DFT results

PET-OMAD-S (machine-learned potential) predicts that BaGeLi$_{2}$S$_{2}$Se$_{2}$ [Fmm2, #42] has a ΔH$_{f}$ of -1.22 eV atom⁻¹. r2SCAN meta-GGA gives Mo [Im-3m] (-0.5% uniaxial strain along [110]) an electronic density of states near the Fermi level (within about 0.2 eV) of 0.567 states/eV per atom, a mean magnitude of the group velocity on the Fermi surface of 8.406 10⁵ m/s, a Drude ħω_p (rms average over x, y and z) of 8.710 eV, a ρ × λ (directional average) of 6.207 10⁻¹⁶ Ω m², a strain energy per atom of 0.402 meV atom⁻¹ and a uniaxial tensile stress (negative in compression) of -1.661 GPa. Measurements on Mo (Im-3m) find a product of resistivity and mean free path of 7.7 10⁻¹⁶ Ω m² (film, 295 K, by Fuchs' model, Fuchs-Sondheimer fit of resistivity against thickness). Measurements on unstrained Mo (Im-3m) find a plasma energy of 7.2 eV (295 K, Drude fit).